orthorhombic S8 Ta1 V2 W1 (Pmm2, no. 25), vanadium-site Al (site 1 of 2), 1 in every 4 substituted | rVV10 | lattice constant a 3.280 Å | lattice constant b 12.21 Å | lattice constant c 5.668 Å | mean distance from the doped site to its 6 nearest neighbours 2.458 Å | change in volume per atom 1.134 %
CuSbSe (P213), Mn substituting for Sb, 1 in 8 | r²SCAN | lattice constant a 6.270 Å | mean distance from the doped site to its 4 nearest neighbours 2.694 Å | change in volume per atom -1.625 %
hexagonal Bi1 Ga3 (P63/mmc, no. 194), Bi-site Sb, 1 in every 6 substituted | PBEsol | lattice constant a 6.349 Å | lattice constant c 4.907 Å | mean distance from the doped site to its 12 nearest neighbours 3.098 Å | change in volume per atom -1.956 %
Sc3ZnGa2 (P4/mmm) | r²SCAN | lattice constant a 3.316 Å | lattice constant c 10.12 Å
rock-salt TiC, Ti-site Nb, 1 in every 27 substituted | r²SCAN | lattice constant a 4.334 Å | mean distance from the doped site to its 6 nearest neighbours 2.187 Å | change in volume per atom 0.454 %
monoclinic Al4 B4 N7 P1 (Pm, no. 6), B-site Si (site 3 of 4), dopant: Si, 25% | r²SCAN | lattice constant a 6.122 Å | lattice constant b 2.747 Å | lattice constant c 9.469 Å | mean distance from the doped site to its 3 nearest neighbours 1.808 Å | change in volume per atom 8.306 %
thortveitite-type Sc2Ge2O7 (C2/m, no. 12), Sc-site Ce, 1 in every 6 substituted | PBEsol | lattice constant a 6.653 Å | lattice constant b 8.743 Å | lattice constant c 4.888 Å | mean distance from the doped site to its 6 nearest neighbours 2.429 Å | change in volume per atom 1.921 %
monoclinic Ag2 In3 (C2/m, no. 12) | r²SCAN | lattice constant a 10.50 Å | lattice constant b 3.262 Å | lattice constant c 7.183 Å | density 8.604 g/cm³ | mean distance to the nearest neighbour 2.935 Å | β of the conventional cell 118.5 °
WMo2Al (P42/mmc), Mn substituting for W, 1 in 8 | r²SCAN | lattice constant a 4.926 Å | lattice constant c 4.961 Å | mean distance from the doped site to its 14 nearest neighbours 2.849 Å | change in volume per atom -1.068 %
monoclinic Hf2 Se3 (C2/c, no. 15) | r²SCAN | lattice constant a 6.514 Å | lattice constant b 11.28 Å | lattice constant c 6.465 Å | density 8.815 g/cm³ | mean distance to the nearest neighbour 2.644 Å | β of the conventional cell 109.6 °
hexagonal Sc1 Zn2 (P63/mmc, no. 194) | r²SCAN | lattice constant a 5.219 Å | lattice constant c 8.404 Å [observed: a = 5.251, c = 8.477 Å (single crystal, single-crystal diffraction)]
orthorhombic Ge3 N8 Si1 Sn2 (Imm2, no. 44), Ge-site C (4-fold site), 1 in every 6 substituted | r²SCAN | lattice constant a 5.840 Å | lattice constant b 6.092 Å
trigonal Bi2 Ni1 Pt1 (P-3m1, no. 164) | r²SCAN | lattice constant a 4.282 Å | lattice constant c 5.335 Å | density 13.17 g/cm³ | mean distance to the nearest neighbour 2.722 Å | mean distance from Ni to its 8 nearest neighbours 2.749 Å
tetragonal Au1 Ba2 La1 (P4mm, no. 99), Au-site Cd, 1 in every 8 substituted | r²SCAN | lattice constant a 4.000 Å | lattice constant c 10.81 Å | mean distance from the doped site to its 12 nearest neighbours 3.610 Å | change in volume per atom 0.968 %
L12 PdCu3, Cu-site Bi, 1 in every 24 substituted | r²SCAN | lattice constant a 3.715 Å | mean distance from the doped site to its 12 nearest neighbours 2.741 Å | change in volume per atom 3.558 %
wolframite-type ScNbO4 (P2/c, no. 13), Nb-site Te, 1 in every 4 substituted | HSE06 | lattice constant a 4.804 Å | lattice constant b 5.700 Å | lattice constant c 5.132 Å | mean distance from the doped site to its 6 nearest neighbours 2.039 Å | change in volume per atom 1.293 %
CaSnP2O8 (C2/m), Pb substituting for Sn, 1 in 4 | HSE06 | lattice constant a 8.090 Å | lattice constant b 5.291 Å | lattice constant c 7.251 Å | mean distance from the doped site to its 6 nearest neighbours 2.136 Å | change in volume per atom 1.057 %
rhombohedral Al2 Ga1 In1 O6 (R3m, no. 160), In-site Zn, 1 in every 4 substituted | r²SCAN | lattice constant a 3.139 Å | lattice constant c 35.70 Å | mean distance from the doped site to its 6 nearest neighbours 2.078 Å | change in volume per atom -1.346 %
ilmenite-type MgGeO3 (R-3), Au substituting for Mg, 1 in 8 | r²SCAN | lattice constant a 4.975 Å | lattice constant c 13.94 Å | mean distance from the doped site to its 6 nearest neighbours 2.275 Å | change in volume per atom 2.680 %
Ta2SnO6 (C2/c) | r²SCAN | lattice constant a 17.26 Å | lattice constant b 4.871 Å | lattice constant c 5.556 Å
HgZn3S3Te (P3m1) | r²SCAN | lattice constant a 4.027 Å | lattice constant c 13.28 Å
tetragonal Ag3 Y4 Zn1 (P4/mmm, no. 123), Zn-site Sn, 1 in every 4 substituted | r²SCAN | lattice constant a 3.610 Å | lattice constant c 14.60 Å | mean distance from the doped site to its 8 nearest neighbours 3.172 Å | change in volume per atom 1.196 %
monoclinic As3 Sc8 Se4 (C2/m, no. 12), Se-site S (site 1 of 3), dopant: S, 12.5% | r²SCAN | lattice constant a 10.78 Å | lattice constant b 10.80 Å | lattice constant c 7.617 Å | mean distance from the doped site to its 6 nearest neighbours 2.682 Å | change in volume per atom -0.950 %
monoclinic Br5 Cs3 Li2 (Cm, no. 8) | r²SCAN | lattice constant a 7.570 Å | lattice constant b 25.33 Å | lattice constant c 4.400 Å
orthorhombic Ir1 Ta1 (Pmma, no. 51), Ir-site Au (site 1 of 2), 1 in every 12 substituted | r²SCAN | lattice constant a 13.79 Å | lattice constant b 2.856 Å | lattice constant c 4.852 Å | mean distance from the doped site to its 12 nearest neighbours 2.837 Å | change in volume per atom 0.452 %
full-Heusler MnCo2Al, Co-site Ni, dopant: Ni, 6.25% | PBEsol | lattice constant a 5.632 Å | mean distance from the doped site to its 8 nearest neighbours 2.454 Å | change in volume per atom 0.365 %
L12 Pd3Sn (Pm-3m, no. 221), Pd-site Sc, 1 in every 24 substituted | r²SCAN | lattice constant a 4.024 Å | mean distance from the doped site to its 12 nearest neighbours 2.861 Å | change in volume per atom 1.131 %
Nb3Au2 (I4/mmm) | r²SCAN | lattice constant a 3.401 Å | lattice constant c 15.29 Å [observed: a = 3.38, c = 15.18 Å (diffraction)]
NdAl2Ge2 (P-3m1) | PBEsol | lattice constant a 4.224 Å | lattice constant c 6.874 Å | density 5.369 g/cm³ | mean distance to the nearest neighbour 2.636 Å | shortest distance between two atoms 2.538 Å [observed: a = 4.269, c = 6.832 Å (powder, X-ray diffraction)]
hexagonal Co3 Cu1 Ni3 (P63/m, no. 176) | PBEsol | lattice constant a 6.513 Å | lattice constant c 4.014 Å
As1 Ge9 S9 Se8, atomically thin sheet, distant dopant pair | r²SCAN | lattice constant a 20.76 Å | lattice constant b 22.04 Å | height between the outermost atoms 3.772 Å | shortest distance between the two As atoms 4.854 Å
tetragonal Hf1 Mg1 Pd1 Zr1 (P4mm, no. 99), Hf-site Ta, 1 in every 8 substituted | r²SCAN | lattice constant a 3.259 Å | lattice constant c 7.467 Å | mean distance from the doped site to its 13 nearest neighbours 3.035 Å | change in volume per atom -0.431 %